{"formula": "InY2Zn", "sg": "P4/mmm", "case": "uniaxial strain ε = +2.4% along [001]", "xc": "HISS", "average volume per atom [Å³ per atom]": 24.8}
{"formula": "Mo2PtS8W", "sg": "P-6m2", "xc": "BEEF-vdW", "average volume per atom [Å³ per atom]": 20.0}
{"formula": "SbS2", "sg": "C2/m", "case": "-0.5% biaxial strain in the (001) plane", "xc": "optB86b-vdW", "average volume per atom [Å³ per atom]": 22.8}
{"formula": "WGaAl2", "sg": "I4/mmm", "xc": "OFR2", "average volume per atom [Å³ per atom]": 14.8}
{"formula": "HfN2Sc", "sg": "P6_3/mmc", "xc": "DFT (PBEsol)", "average volume per atom [Å³ per atom]": 11.3}
{"formula": "HfO2", "sg": "Pmn2_1", "xc": "r2SCAN meta-GGA", "average volume per atom [Å³ per atom]": 11.1, "experiment": "HfO2 (P21/c): volume 11.53 Å³/atom (diffraction)"}
{"formula": "Li2O", "sg": "Fm-3m", "case": "(110)-plane biaxial strain: -1.5%", "xc": "DFT (PBEsol)", "average volume per atom [Å³ per atom]": 7.8, "experiment": "unstrained Li2O (Fm-3m): volume 8.18 Å³/atom (diffraction)"}
{"formula": "KMg3ZnPAs2", "sg": "Pmm2", "xc": "PET-OMat-S+D3(BJ) (machine-learned potential)", "average volume per atom [Å³ per atom]": 22.6}
{"formula": "Mo3TaTi2", "sg": "Cmmm", "case": "uniaxial strain ε = +2% along [100]", "xc": "DFT-LDA", "average volume per atom [Å³ per atom]": 15.4}
{"formula": "Co3IrNb4", "sg": "I4/mmm", "case": "uniaxial strain ε = -4.5% along [110]", "xc": "r2SCAN+SOC", "average volume per atom [Å³ per atom]": 14.4}
{"formula": "CuLaSi", "sg": "P6_3/mmc", "xc": "HSE06 hybrid DFT", "average volume per atom [Å³ per atom]": 21.6, "experiment": "volume 21.41 Å³/atom (diffraction)"}
{"formula": "Ga3PSb2", "sg": "P3m1", "xc": "mBEEF", "average volume per atom [Å³ per atom]": 25.8}